Simulation summary

Compound	Symmetry	Case	Functional	Calculated smallest direct gap [eV]	experiment
Pb2ZrHfO6 (lead zirconium hafnium oxide)	Fm-3m, No. 225	-	HSE06@PBE	3.510	-
cubic double perovskite BiCuCs2Br6	-	-	B3LYP	3.142	-
CaZnAsI	Pmm2	-	PBE+D3(BJ)	1.585	-
HfCSi4N8	Pm, No. 6	-	HSE06 hybrid DFT	3.240	-
RbNaTa2O6 (rubidium sodium tantalum oxide)	P4/mmm, No. 123	on the lattice of KNaTa2O6	HSE06@PBE	4.124	-
BN	P-6m2, No. 187	-	GW (G₀W₀@PBE)	6.103	BN (hexagonal (layered), P63/mmc): smallest direct gap = 6.42 eV (film, 300 K, photocurrent excitation spectroscopy)
In4TeSe2S	P3m1	-	PBE+D3(BJ)	0.180	-
AgCuCl2 (silver copper chloride)	P3m1, No. 156	+2.4% biaxial strain in the (0001) plane, other dimensions held	PBE0	2.770	-
tetragonal LaOF	-	-	HSE06@PBE	7.118	-
SnS2 (tin sulfide)	-	sheet, +3% biaxial strain in its plane	HSE06@PBE	2.561	-
Rb2PdI6 (rubidium palladium iodide)	Fm-3m, No. 225	-1.5% uniaxial strain along [111]	HSE06+D3(BJ)	0.370	-
W4SeTe7	Pm, No. 6	-	DFT-LDA	0.765	-
theta-Al2O3	-	+0.8% uniaxial strain along [010]	HSE06@PBE	6.958	unstrained Al2O3 (R-3c): band gap = 9.0 eV
ZnPbSSe	P3m1, No. 156	-0.75% uniaxial strain along [1-100]	vdW-DF2	0.353	-
anti-K2NiF4-type Ca4Sb2O	-	-	PBE+D3+SOC	1.090	-
WMo3Se8	Pmm2	+0.75% biaxial strain in the (010) plane	HSE06@PBE	1.628	-
LiOH	P4/nmm, No. 129	+1.5% uniaxial strain along [100]	GW (G₀W₀@PBE)	7.451	-
Li2ZrTeO6	R3	+1.6% biaxial strain in the (0001) plane, other dimensions held	r²SCAN+D3(BJ)-ATM+SOC	3.969	-
MoWS3Se	P3m1, No. 156	-2.25% biaxial strain in the (0001) plane, other dimensions held	WC	1.535	-
In2O3 (indium oxide)	P-3m1, No. 164	-	HSE06@PBE	2.187	In2O3 (Ia-3): band gap = 2.95 eV (ceramic, diffuse reflectance)
InYSi2O7	C2, No. 5	-2% uniaxial strain along [001]	HSE06@PBE	5.227	-
Sc2In2Al3N7	R3m	-2% biaxial strain in the (0001) plane	DFT (PBEsol)	1.316	-
Hf3Si3N8	Imm2, No. 44	-	GLLB-SC	3.071	-
GeSi5	I-4m2, No. 119	-	GW (G₀W₀@PBE)	1.117	-